Rb2Zn3SiP4 (Ibam)
functional: G0W0 with spin-orbit coupling
computed band gap: 1.83 eV

orthorhombic GeS2
functional: DFT-r2SCAN
electronic dielectric constant: 4.84

BaNiAl4 (Cmcm)
functional: DFT-r2SCAN
mass density: 4.18 g cm⁻³
decomposition energy (negative if stable): 179 meV per atom
crystal binding energy relative to isolated atoms: 3.77 eV/atom
total density of states (TDOS) at EF: 0.36 per eV per atom

AlMnTh (Imma, no. 74)
functional: r2SCAN, from the optical spectrum
free-carrier plasma energy: 3.68 eV

F8Sb2Zn (P21/c, no. 14), carriers: electrons
functional: DFT-HSE06
HSE06 conduction-band effective mass in the light-mass direction: 0.845 mₑ
maximum eigenvalue of the electron effective mass tensor at the HSE06 level: 1.40 mₑ
assured HSE06 electron DOS effective mass: 1.59 mₑ
HSE06 conduction-band complexity factor: 1.9
assured electron complexity factor (HSE06): 1.9
min[E_CB2(k) − E_CB1(k)] for k near the CBM (HSE06): 0.09 eV

Al5BO9 (Cmc21, no. 36)
functional: r2SCAN, of the electrons alone, at long wavelengths
birefringence: 0.024
n: 1.606

AlGa3O6 (R-3, no. 148)
functional: DFT-HSE06
computed direct band gap: 5.42 eV
computed band gap with SOC: 5.28 eV
experimental value: Al0.5Ga1.5O3 (alloy, monoclinic beta, C2/m): band gap = 5.15 eV (film, XPS energy loss onset)

Rb2Te2 (P-62m, no. 189)
functional: DFT-r2SCAN
mass density: 3.66 g cm⁻³
decomposition energy (negative if stable): -18 meV per atom
crystal binding energy relative to isolated atoms: 2.53 eV/atom

La3MoO6 (R-3, no. 148)
functional: Boltzmann equation in the hybrid HSE06
remark: without scattering by spins
κ_lat anisotropy (most conductive over least conductive direction) at T = 300 K in HSE06: 1.48
κL along the lowest-κL direction (HSE06, 300 K): 4.94 W m-1 K-1
average κL at 300 K (HSE06, BTE): 6.52 W m-1 K-1

BaAg2Sn2 (I4/mmm)
functional: Meep, on r2SCAN
wire-grid PER at 365 nm: 24.8 dB
wire-grid polarizer transmittance at 365 nm: 65 %

Ac5O12Pd2 (C2/m, no. 12)
functional: DFT-r2SCAN
E_form: -2.59 eV/atom

CaF5Ti (C2/c, no. 15)
functional: r2SCAN+U
E_form: -3.93 eV/atom